* Ti3Mo5 (C2): PET-OMAD-S (machine-learned potential) shear modulus (VRH average) 58.46 GPa, aggregate Young's modulus Y (VRH) 159.1 GPa, Poisson's ratio (Hill) 0.360, polycrystalline longitudinal sound velocity 5.632 km s⁻¹, polycrystalline shear wave velocity 2.631 km s⁻¹, Debye temperature derived from elastic moduli 355.1 K
* Be2Zn3SSe4 (R3m): r²SCAN ε(0) 8.6
* Hf3Sb (Pm-3n), on the lattice of Ti3Sb: OFR2 theoretical band gap Eg 0.00 eV
* Cs2NaCdF6 (Fm-3m): LDA (remark: doubtful: it includes the strain energy of another functional's geometry) enthalpy of formation -2.50 eV/atom
* RuNi2Cu (P-6m2): r²SCAN D(E) averaged from about 0.2 eV below to about 0.2 eV above EF 0.974 states/eV per atom, Fermi-surface average of vF 3.492 10⁵ m/s
* CdS (R3m): r²SCAN lowest optical phonon frequency at Γ (imaginary shown as negative) 25.62 cm⁻¹, mean clamped-ion dielectric constant 5.465, direction-averaged n(0) 2.338; vs measured: CdS (phase not stated): refractive index = 2.5 (average index, visible); CdS (wurtzite, P63mc): electronic permittivity = 5.4
* Sr4Zn (Pm-3m): WC shear modulus (VRH average) 5.51 GPa, C44 6.01 GPa, polycrystalline shear wave velocity 1.309 km s⁻¹
* Na2CdSiSe4 (I-4): DD-RSH-CAM theoretical minimum direct energy gap 3.802 eV
* MoW3 (Immm), +1% biaxial strain in the (010) plane: r²SCAN volume 16.0 A^3/atom
* NaAsSe2 (R3m): r²SCAN theoretical band gap Eg 0.78 eV; vs measured: NaAsSe2 (Pc): optical gap = 1.87 eV (roughly, from a Tauc plot that assumes a direct gap, at room temperature, by diffuse reflectance, on a powder)
* BaHfP2 (C2/m): HSE theoretical band gap Eg 0.00 eV
* Hf2SnSSe5 (P3m1): GLLB-SC mh* (harmonic average over directions) 0.333 m_e
* Ti5Al2 (C2/m), at p = 12 GPa: GGA-PBEsol (remark: without LO-TO splitting) highest Γ-point phonon frequency 368 cm⁻¹
* BaSr2In (I4/mmm): PET-OMat-S (machine-learned potential) C44 10.39 GPa, Poisson's ratio (Hill) 0.253, polycrystalline longitudinal sound velocity 2.481 km s⁻¹, polycrystalline shear wave velocity 1.426 km s⁻¹, Debye temperature derived from elastic moduli 130.5 K
* CsNa2ScP2O8 (P-3m1): HSE theoretical minimum direct energy gap 6.311 eV
* Sc2N (P63mc), +2.4% (11-20) biaxial strain: HSE volume 16.6 A^3/atom
* V2InC (P63/mmc): LDA volume 12.8 A^3/atom
* ordered Mn2RuAl1.5Ga1.5 (I4/mmm): PET-OMat-S (machine-learned potential) enthalpy of formation -0.27 eV/atom
* HfNi2Si2 (I4/mmm), +2% axial strain in the [001] direction: r²SCAN basal-plane ρe-ph at room temperature 15.84 μΩ·cm, ρph(300 K) along c 8.304 μΩ·cm, λe-ph 0.287, average distance an electron travels between collisions at room temperature 8.933 nm
* L12 VPd3, +0.8% (111) biaxial strain: optB88-vdW (remark: not the ground state) D(E) averaged from about 0.2 eV below to about 0.2 eV above EF 1.246 states/eV per atom, Fermi-surface average of vF 2.195 10⁵ m/s, spin polarization near the Fermi level 85.96 %, maximum atom-resolved spin moment 1.396 Bohr magnetons, elastic strain energy 1.933 meV/atom, mean in-plane stress (negative in compression) 2.736 GPa
* Sc2S2Te (Immm): GGA-PBEsol average electron effective mass 0.51 m_e
* SO3 (P21/c): optB86b-vdW theoretical band gap Eg 5.09 eV
* Au2In (Cmc21): r2SCAN+SOC volume 19.9 A^3/atom
* CsF2 (I4/mmm), [110], [001] shear strain component = +5.4%: HSE lowest optical phonon frequency at Γ (imaginary shown as negative) 105.0 cm⁻¹